Simulation summary

Within r2SCAN meta-GGA, La2Ce2O7 (Fd-3m) is found to have a volumetric mass density of 6.36 g/cm³, a formation energy with respect to competing phases of 15 meV/atom and a cohesive energy of 6.93 eV atom⁻¹.
Within the study of a defect in HSE06 (with r2SCAN+rVV10's lattice and size correction), the H_i defect in Sr2CaHgMo4O16 (P-4, no. 81) is found to have a HSE06 defect formation energy of interstitial hydrogen in the +1 charge state (Fermi level at the VBM, H2 gas reservoir) of -2.21 eV.
Within r2SCAN meta-GGA, LaPd2 intermetallic (Cmcm, no. 63) is found to have a modulus of rigidity (G) of 26 GPa and a Young's modulus E of 73 GPa.
copper zinc selenide (Cu5ZnSe4) (P-4, no. 81) was studied in r2SCAN meta-GGA, where its volumetric mass density equals 6.56 g/cm³, its formation energy with respect to competing phases equals 61 meV/atom, its cohesive energy equals 3.36 eV atom⁻¹ and its density of states at the Fermi level equals 0.62 per eV per atom.
calcium manganese nitride (Ca5Mn2N6) (Pm, no. 6) was studied in HSE06 hybrid DFT, where its theoretical direct band gap equals 1.81 eV.
Within r2SCAN+rVV10, Mg4SnGe11Se24 (P2, no. 3) is found to have a volumetric mass density of 4.88 g/cm³, a formation energy with respect to competing phases of 61 meV/atom and a cohesive energy of 3.49 eV atom⁻¹.
Within r2SCAN meta-GGA, Ga2Ge2O7 (P2/m, no. 10) is found to have a modulus of rigidity (G) of 100 GPa and a Young's modulus E of 257 GPa.
Within r2SCAN meta-GGA, the V_Fe (q = 0) defect in Ti2FeCo3Ga2 intermetallic (Pn-3m, no. 224) is found to have a M_tot(with vacancy) − M_tot(pristine) of 1.68 μ_B.
Ba4Sb6O19 (I41/amd, no. 141) was studied in r2SCAN meta-GGA, where its magnetization M equals 0.0 μB/atom.
Within r2SCAN+rVV10, MgSiB3 (P-3m1, no. 164) is found to have a cell volume per atom of 12 Å^3/atom.
hafnium ditelluride (P-3c1, no. 165) was studied in optB86b-vdW, where its magnetization M equals 0.0 μB/atom.
the (0 1 1) SrCu2GeSe4 surface (Ama2, no. 40) was studied in r2SCAN meta-GGA (remark: may be polar), where its surface energy γ equals 0.5 J m-2.
When Ag2CdSiS4 (Pmn21) is measured, the band gap is 2.56 eV (powder, diffuse reflectance). Ag2CdSiS4 (P21, no. 4) was studied in HSE06 hybrid DFT, where its theoretical band-gap energy equals 2.3 eV.
The (11-1) surface of NdAgCl4 (P-1) was studied in r2SCAN+rVV10, where its surface energy γ equals 0.3 J m-2.
lithium scandium oxide (LiSc3O4) (I4/mmm, no. 139) was studied in r2SCAN meta-GGA, where its bulk modulus equals 178 GPa.
Within r2SCAN+DMFT at 600 K, paramagnetic, Mn(SO4)(SeO3) (P-3, no. 147) (double counting: following, kelvin: 600) is found to have a gap in the paramagnetic DMFT spectral function of 2.8 eV, a largest dynamically screened local magnetic moment along a single axis in the paramagnetic phase (DMFT) of 2.93 μ_B and a maximum DMFT instantaneous local moment √⟨m_z²⟩ of 3.12 μ_B.
Within r2SCAN meta-GGA, Cs2Pd6B3 (P-3) is found to have a formation energy from the elements of -0.1 eV atom⁻¹.
TlCdB5O10 (P21/c, no. 14) was studied in r2SCAN meta-GGA, where its cell volume per atom equals 10 Å^3/atom.
Within r2SCAN meta-GGA, Ni4B3 (C2/c) is found to have a magnetization M of 0.0 μB/atom.
niobium molybdenum oxide (NbMo2O8) (Cm, no. 8) was studied in r2SCAN+rVV10, where its cell volume per atom equals 14 Å^3/atom.
Within r2SCAN+rVV10, CuMg2AlTe4 (Pc) is found to have a cell volume per atom of 30 Å^3/atom.
The H_i defect in CuGaGe2P4 (Pc, no. 7) was studied in r2SCAN+rVV10, against HSE06's band edges, where its position of the defect's donor level below E_CBM equals 0.55 eV, its defect acceptor level above the valence band edge equals 0.72 eV, its trap depth of the deepest defect level, relative to the nearest band edge equals 0.55 eV and its formation energy of interstitial H⁺ with the Fermi level at the valence band maximum equals 1.24 eV.
Within r2SCAN+rVV10, strontium yttrium sulfide (Sr2YS3) (P63/mmc, no. 194) is found to have a volumetric mass density of 4.02 g/cm³, a formation energy with respect to competing phases of 70 meV/atom and a cohesive energy of 5.27 eV atom⁻¹.
Within r2SCAN meta-GGA, Li2Ba3H4OCl2 (I4/mmm, no. 139) is found to have a bulk modulus of 40 GPa.